Calculated properties

Formula; Space group; Case; Method; Remark; Result; experiment
Li3Ge; Fm-3m, cubic; lattice fixed to that of In3Ge; r²SCAN; -; theoretical band gap Eg 0.00 eV; -
As4Se4BrClI2; -; two-dimensional (2D) nanosheet, +2.25% uniaxial strain along the shortest lattice vector, other dimensions fixed; GGA-PBEsol; -; ionization potential 5.42 eV; -
δ′-NbN; P6_3/mmc, hexagonal; -; GGA-PBEsol; doubtful: it includes the strain energy of another functional's geometry; ΔE relative to the WC-type structure 12.93 meV/atom; -
YPt5; P6/mmm, hexagonal; -; DFT-LDA; -; average DOS within approximately ±0.2 eV of the Fermi level 0.717 states/eV per atom; -
double perovskite Cs2CuBiCl6; -; under 2 GPa; PBE+D3; without LO-TO splitting; highest phonon wavenumber at q = 0 (without LO–TO splitting) 280 1/cm; -
Sc4GaN5; C2/m, monoclinic; +1% (100) biaxial strain; GGA-PBE; -; electron effective mass 0.32 m0; -
BaB6; Pm-3m, cubic; -; revPBE+D3(BJ); -; lowest optical-branch frequency at the BZ center (negative for an imaginary mode) 200.3 1/cm; -
bcc Mo; -; -; vdW-DF-cx; -; average volume per atom 15.4 Å³/atom; volume 15.57 Å³/atom (diffraction)
YScAl2O6; I-42m, tetragonal; -; rVV10+U; -; electron effective mass 1.12 m0; -
CoZnO2; P3m1; +2.4% biaxial strain in the (0001) plane, other dimensions held; GGA-PBEsol; doubtful; "average DOS within approximately ±0.4 eV of the Fermi level 0.516 states/eV per atom; spin polarization near the Fermi level -86.25 %"; -
ilmenite (TiFeO3); -; +1% (0001) biaxial strain; GGA-PBE; -; average volume per atom 10.7 Å³/atom; unstrained TiFeO3 (R-3): volume 10.53 Å³/atom (diffraction)
GdGaAl2O6; R3, rhombohedral; -; GGA-PBE; -; formation energy per atom -2.74 eV/atom; -
In3GaP3As; Pmm2, orthorhombic; (001) biaxial strain, ε∥ = +2.4%, ε⊥ = 0; PBE+D3(BJ); -; theoretical direct band gap 0.224 eV; -
InAlN2; P3m1, trigonal; +1% uniaxial strain parallel to [0001]; GGA-PBEsol; -; "strain energy Es 1.112 meV/atom; longitudinal stress in uniaxial tension (+) or compression (−) 2.867 GPa"; -
WTi3O8; C222, orthorhombic; +1.5% (010) biaxial strain; GGA-PBEsol; -; "lattice parameter along the a axis 5.521 Å; length of lattice vector b 9.226 Å; c 5.524 Å; density 5.375 g/cm^3; mean nearest-neighbor separation 1.945 Å; min. O–1NN distance 1.925 Å"; -
HfSi5C4Ge2; Pmm2, orthorhombic; +0.8% (100) biaxial strain; GFN1-xTB (tight binding); -; average DOS within approximately ±0.4 eV of the Fermi level 0.134 states/eV per atom; -
cubic CdF2; -; -; GW (G0W0@PBE); -; theoretical direct band gap 6.147 eV; smallest direct gap 8.7 eV
Ru2GeSi; P2_1, monoclinic; -; GGA-PBE; -; average volume per atom 14.0 Å³/atom; -
Si3C; R3m, rhombohedral; -1% uniaxial strain parallel to [0001]; PET-OMAD-S (machine-learned potential); without LO-TO splitting; highest phonon wavenumber at q = 0 (without LO–TO splitting) 733 1/cm; -
Ti2SiGe; Pmmm, orthorhombic; -1.5% (001) biaxial strain; GGA-PBE; -; "average DOS within approximately ±0.2 eV of the Fermi level 0.610 states/eV per atom; average Fermi velocity 3.443 10⁵ m/s; strain energy Es 5.770 meV/atom; mean biaxial stress (tension positive) -3.768 GPa"; -
Pb2NbRuO6; P4/mmm; -1.5% biaxial strain in the (001) plane; GGA-PBE; -; (001) out-of-plane strain 0.974 %; -
HfTi3Si2Ge2; Pm, monoclinic; -1.5% (001) biaxial strain; r²SCAN; -; "longest Ge bond length in the first coordination shell 2.990 Å; (001) out-of-plane strain 1.385 %"; -
Ta2W3; Fmmm, orthorhombic; +2% uniaxial strain parallel to [100]; GGA-PBEsol; -; "lattice parameter along the a axis 3.244 Å; length of lattice vector b 4.529 Å; c 22.46 Å; density 18.39 g/cm^3; mean nearest-neighbor separation 2.741 Å; min. Ta–1NN distance 2.782 Å"; -
Sr2TiZrO6; P4/mmm, tetragonal; lattice fixed to that of Sr2HfZrO6; PBE+U; doubtful; directional harmonic mean hole mass ⟨1/mh*⟩⁻¹ 1.483 m0; -
In3ScN4; Pc; on the lattice of In3AlN4; GGA-PBE; -; electron effective mass 0.19 m0; -
Mn2FeNi; P4/mmm, tetragonal; (100) biaxial strain, ε∥ = +1.5%, ε⊥ = 0; WC; doubtful; "average DOS within approximately ±0.2 eV of the Fermi level 1.450 states/eV per atom; average Fermi velocity 2.538 10⁵ m/s"; -
CoAgAl6; P-6m2, hexagonal; -; PET-OMat-S (machine-learned potential); -; formation energy per atom -0.06 eV/atom; -
La2ScGaO6; Fm-3m, cubic; -; GGA-PBEsol; -; average volume per atom 12.2 Å³/atom; -
CuAl2-type AgIn2; -; -; MACE-MPA-0 (machine-learned potential); -; average volume per atom 23.3 Å³/atom; volume 22.17 Å³/atom (diffraction)
Au3CuSn4; C2/m, monoclinic; -1% (001) biaxial strain; GGA-PBE; -; "longest Cu bond length in the first coordination shell 2.889 Å; (001) out-of-plane strain 1.241 %"; -
bcc Fe; Im-3m; -; EAM (force field); -; "Hill-averaged shear modulus GH 81.78 GPa; Hill Young's modulus EH 212.6 GPa; elastic tensor component C11 242.0 GPa; elastic tensor component C12 144.9 GPa; elastic tensor component C44 116.0 GPa"; shear modulus 81.6 GPa (bcc), Young's modulus 211 GPa (electrolytic iron), C11 226 GPa (α, 298 K), C12 136 GPa (bcc, single crystal, 298 K), C44 116 GPa (α (ferrite), single crystal)
CdSnPBi; R3m, rhombohedral; -; r²SCAN; doubtful: it includes the strain energy of another functional's geometry; formation energy per atom -0.04 eV/atom; -